First-principles data

| formula | space group | case | theory | remark | result | experiment |
|---|---|---|---|---|---|---|
| perovskite KNiF3 | Pm-3m | - | r²SCAN | - | total magnetic moment per atom 0.00 μB per atom | - |
| AgAuS | C2/c | - | PET-OMat-S+D3(BJ) (machine-learned potential) | - | VRH shear modulus G 10.41 GPa; Young's modulus (Voigt–Reuss–Hill average) 28.47 GPa; largest normal-mode wavenumber at the simulation cell's Brillouin-zone center 323.7 cm-1; ν (Hill average) 0.367; longitudinal wave speed cL in a polycrystal 2.414 km/s; polycrystalline transverse sound velocity 1.105 km/s | - |
| Cs4Se2TeS3 | Cc | P1 order with 62% unlike pairs | LDA | doubtful: it includes the strain energy of another functional's geometry | formation energy from the elements -0.85 eV per atom | - |
| FrRb2SbTe4 | I-42m | - | PBEsol | - | hole conductivity effective mass (directional harmonic mean) 1.109 m_0 | - |
| Hf3In2 | R-3m | under 2 GPa pressure | HSE06 | - | near-Fermi-level density of states (DOS, window half-width ≈ 0.2 eV) 0.612 states/eV per atom | - |
| TiPt2S3Se3 | P3m1 | +0.8% biaxial strain in the (0001) plane | HSEsol | - | computed band gap 0.75 eV | - |
| BaSr2Ti3O9 | P-3m1 | - | HSE06 | - | computed lowest direct bandgap 3.523 eV | - |
| BaNb2O6 | Pmma | -1.6% biaxial strain in the (010) plane | r²SCAN | doubtful | hole conductivity effective mass (directional harmonic mean) 2.050 m_0 | - |
| K5AgO2Se | P4/mmm | - | WC | - | θD from elastic constants 238.6 K | - |
| AgScSe2 | P42/m | - | LAK | - | computed lowest direct bandgap 2.673 eV | - |
| Rh3Zn2 | R-3m | - | revTPSS | doubtful: it includes the strain energy of another functional's geometry | formation energy from the elements -0.09 eV per atom | - |
| rhombohedral LaAlO3 | R-3c | - | LDA | - | conduction-band effective mass 0.78 m_0 | - |
| YNi7Al4 | Pm | - | HISS | - | near-Fermi-level density of states (DOS, window half-width ≈ 0.4 eV) 0.272 states/eV per atom | - |
| SrNiPdSi | R3m | - | PBEsol | - | cell volume per atom 19.4 Å^3/atom | - |
| HfZrNi4Si4 | Cmmm | - | MACE-MPA-0 (machine-learned potential) | - | formation energy from the elements -0.80 eV per atom | - |
| KNbO3 | P4mm | +2% (110) biaxial strain | GLLB-SC | doubtful | hole conductivity effective mass (directional harmonic mean) 1.513 m_0 | - |
| CsLuCdS3 | Cmcm | - | MACE-MPA-0 (machine-learned potential) | - | cell volume per atom 29.1 Å^3/atom | - |
| Y3Pd2Ga7 | R-3m | - | PBEsol | - | cell volume per atom 17.9 Å^3/atom | - |
| K2PbSnO4 | P-6m2 | - | r²SCAN | - | crystallographic density Dx 4.864 g cm⁻³; nearest-neighbor distance averaged over all atoms 2.215 Å; lattice constant a 4.049 Å; lattice parameter c 11.26 Å; average distance from the K site to its 5 nearest neighbors 2.602 Å | - |
| In6AlGaP8 | Amm2 | - | MACE-MPA-0 (machine-learned potential) | - | B0 74 GPa | - |
| Nb2SSeTe2 | P3m1 | P3m1 ordered phase, 27% dissimilar pairs | r²SCAN | doubtful: it includes the strain energy of another functional's geometry | formation energy from the elements -0.78 eV per atom | - |
| C16H28AgN2O2 | C2/c | - | rVV10 | - | formation energy from the elements -0.20 eV per atom | - |
| C52H62Si2 | P-1 | under 1.5 GPa pressure | r²SCAN+D3(BJ) | doubtful: two programs disagree under rVV10 | lattice parameter c 17.64 Å | C52H62Si2 (P-1): a = 7.7, b = 8.246, c = 17.916 Å (single crystal, 123 K, single-crystal X-ray diffraction, on the paper's own axes) |
| UNi2Si2 | P4/nmm | - | PET-OMat-S (machine-learned potential) | without LO-TO splitting | highest Γ-point phonon frequency 379 cm-1 | - |
| Pb3SSeTe | Imm2 | on the lattice of Sn3SSeTe | r²SCAN | - | computed band gap 0.34 eV | - |
| NdRu2AsP | I4mm | in the unit cell of LaRu2AsP | r²SCAN | - | near-Fermi-level density of states (DOS, window half-width ≈ 0.2 eV) 0.930 states/eV per atom; near-EF spin polarization 51.10 %; maximum site-projected spin moment 2.978 μ_B | - |
| UFe4Al8 | I4/mmm | - | LDA | - | cell volume per atom 13.6 Å^3/atom | - |
| rock-salt YSe | Fm-3m | [001] axis strained uniaxially by +1.6% | SevenNet-l3i5 (machine-learned potential) | - | energy difference ΔE with respect to the unstrained lattice 3.054 meV/atom; applied uniaxial stress (σ > 0 for tension) 2.466 GPa | - |
| Au2NiSn | P4/mmm | - | MACE-MPA-0 (machine-learned potential) | - | B0 96 GPa | - |
| SbGa3N2P2 | P3m1 | in the unit cell of SbAl3N2P2 | HSE06 | - | near-Fermi-level density of states (DOS, window half-width ≈ 0.2 eV) 0.146 states/eV per atom | - |
| Hf2ZrGeO8 | Pm | - | r²SCAN | - | conduction-band effective mass 0.62 m_0 | - |
| TiV2CrN4 | Cmmm | - | PET-OMat-S (machine-learned potential) | - | cell volume per atom 8.9 Å^3/atom | - |